Calculated properties

MgZn5O6 [Cm, No. 8], -2% uniaxial strain along [100] by GGA-PBEsol → harmonic average of the effective mass of holes over crystal directions 0.574 m_e, ΔE vs. the undeformed cell 1.773 meV per atom, stress along the uniaxial loading direction (positive for tension) -2.252 GPa
2H-silicon carbide [P6_3mc, No. 186], +1.2% uniaxial strain along [1-100] by GW (G0W0@PBE) → calculated band gap 3.12 eV [observed: unstrained SiC (2H, P63mc): band gap = 3.2 eV]
FeCoPdNi [Pmmm], +3% uniaxial strain along [010], other dimensions held by GGA-PBE → DOS within ~0.2 eV of EF 0.776 states/eV per atom, spin polarisation near the Fermi level -61.12 %, largest single-site spin moment (m_max) 2.955 μ_B, ΔE vs. the undeformed cell 8.143 meV per atom, stress along the uniaxial loading direction (positive for tension) 7.026 GPa
Ba2YInSe5 [Cmc2_1, No. 36], +0.5% biaxial strain in the (001) plane by r²SCAN → unit cell dimension a 4.309 Å, lattice parameter b 19.09 Å, cell length c 13.36 Å, mass density 5.275 g/cm3, avg. NN distance rNN 2.814 Å, min. Ba–1NN distance 3.275 Å [observed: Ba2YInSe5 (Cmc21): a = 4.252, b = 18.74, c = 13.271 Å (153 K, diffraction, on the paper's own axes)]
CsYHf2O6 [P4/mmm, No. 123] by MACE-MPA-0 (machine-learned potential) (remark: without LO-TO splitting) → ω_max(Γ) 797 1/cm
cubic perovskite rubidium lead iodide, on the lattice of CsPbI3 by GGA-PBE → harmonic average of the effective mass of holes over crystal directions 0.149 m_e
PbSb4Te7 [P-3m1] by HSE06@PBE (remark: doubtful: the step to a band edge, which was taken from another method's bands, may not hold here) → calculated band gap 0.16 eV
LaNi2 [Fd-3m], on the lattice of ZrNi2 by GGA-PBEsol → magnetic moment 0.00 μB per atom
Pt3NiSi8 [Cmmm, No. 65], at 5 GPa by r²SCAN → DOS within ~0.4 eV of EF 0.250 states/eV per atom
Sr2TiNbO6 [P4/mmm, No. 123], -2.4% uniaxial strain along [001] by PET-MAD-S 1.6 (machine-learned potential) → ΔE vs. the undeformed cell 7.447 meV per atom, stress along the uniaxial loading direction (positive for tension) -8.161 GPa
MgGe2SiO5 [P3m1, No. 156] by r2SCAN+rVV10 → volume per atom 13.0 A^3/atom
ordered CdSe0.5Te0.5 [C2/m, No. 12] by LDA → volume per atom 24.3 A^3/atom
MgSb2 [I4/mmm, No. 139] by LDA → calculated band gap 0.00 eV
Ta2TiW2C5 [C2/m, No. 12] by revTPSS → calculated band gap 0.00 eV
Ti3CuAl2 [P2/m, No. 10], +1% biaxial strain in the (001) plane by GGA-PBE → unit cell dimension a 4.875 Å, lattice parameter b 2.889 Å, cell length c 6.740 Å, mass density 4.569 g/cm3, avg. NN distance rNN 2.696 Å, min. Ti–1NN distance 2.710 Å
GeBi2STe3, ultrathin sheet by LDA (remark: doubtful) → VBM depth below vacuum 5.48 eV
B1 gallium arsenide by LAK → formation energy 0.09 eV/atom [observed: GaAs (F-43m): formation enthalpy = -17 kcal/mol (298 K)]
rock-salt lead selenide by r²SCAN → longitudinal acoustic velocity (polycrystalline average) 3.363 km/s, transverse elastic wave velocity in the polycrystal 1.916 km/s, elastic-constant Debye temperature TD 205.5 K [observed: longitudinal speed of sound = 3220 m/s (NaCl type), transverse speed of sound = 1750 m/s (300 K, ultrasonic pulse-echo), Debye temperature = 141 K (rock-salt)]
ordered Mg0.5Cd0.5Cl2 [P2/m, No. 10] by PET-OMat-S+D3(BJ) (machine-learned potential) → lowest q = 0 optical phonon frequency ν_opt (minus sign if imaginary) 66.03 1/cm
TaTiAl6 [P-6m2, No. 187] by optB88-vdW → DOS within ~0.2 eV of EF 0.595 states/eV per atom
Pb3SiSe [P3m1] by GGA-PBE → DOS within ~0.2 eV of EF 0.355 states/eV per atom, modulus of rigidity (Hill average) 5.94 GPa, E_VRH 16.19 GPa, single-crystal elastic constant C11 37.75 GPa, single-crystal elastic constant C12 17.73 GPa, single-crystal elastic constant C13 11.90 GPa
GaP (gallium phosphide), +1.6% biaxial strain in the (001) plane by GW (G0W0@PBE) → calculated band gap 1.82 eV [observed: unstrained GaP (zincblende, F-43m): band gap = 2.3 eV (300 K)]
GaAlO3 [R32, No. 155], -3.6% biaxial strain in the (10-10) plane by GGA-PBE → ΔE vs. the undeformed cell 32.83 meV per atom, mean in-plane stress (negative in compression) -15.73 GPa
NbW3S8 [P-6m2, No. 187], -2% uniaxial strain along [0001] by PBE+D3(BJ) → unit cell dimension a 3.191 Å, cell length c 23.61 Å, mass density 7.188 g/cm3, avg. NN distance rNN 2.419 Å, min. W–1NN distance 2.411 Å, maximum first-shell bond length around tungsten 2.412 Å
Cs2SnPbCl3Br3 [Pm, No. 6] by GGA-PBE → unit cell dimension a 7.979 Å, lattice parameter b 6.039 Å, cell length c 7.992 Å, mass density 4.045 g/cm3, avg. NN distance rNN 3.034 Å, ∠(a, c) of the conventional cell 91.57 °
hexagonal InGaO3 [P63/mmc], +1.5% uniaxial strain along [0001], other dimensions held by SevenNet-0 (machine-learned potential) → ΔE vs. the undeformed cell 2.058 meV per atom, stress along the uniaxial loading direction (positive for tension) 3.631 GPa
TiVO4 [P-42_1m, No. 113] by GGA-PBE → DOS within ~0.4 eV of EF 0.395 states/eV per atom, spin polarisation near the Fermi level 89.70 %, largest single-site spin moment (m_max) 0.963 μ_B
MgPbO2 [P4mm, No. 99] by PBE0@PBE → calculated minimum vertical band gap 3.830 eV
ReVS4 [P-6m2, No. 187] by PBE+D3(BJ) → formation energy -0.71 eV/atom
PdPtTe2 [P-3m1, No. 164], at 3 GPa by GGA-PBE → DOS within ~0.2 eV of EF 0.505 states/eV per atom
ZrMoN2 [R-3m, No. 166] by PET-OMAD-S (machine-learned potential) (remark: without LO-TO splitting) → ω_max(Γ) 559 1/cm
Co (cobalt) [Fm-3m, No. 225] by GGA-PBE → single-crystal elastic constant C11 298.9 GPa, single-crystal elastic constant C12 172.9 GPa, single-crystal elastic constant C44 147.3 GPa, νH 0.290, longitudinal acoustic velocity (polycrystalline average) 6.301 km/s, transverse elastic wave velocity in the polycrystal 3.424 km/s [observed: C11 = 225 GPa (298 K), C12 = 160 GPa (298 K), C44 = 92 GPa (298 K), Poisson's ratio = 0.337 (β (fcc), 298 K); Co (P63/mmc): transverse speed of sound = 3.1 km/s (293 K); Co (hcp, P63/mmc): longitudinal speed of sound = 5798 m/s (polycrystal)]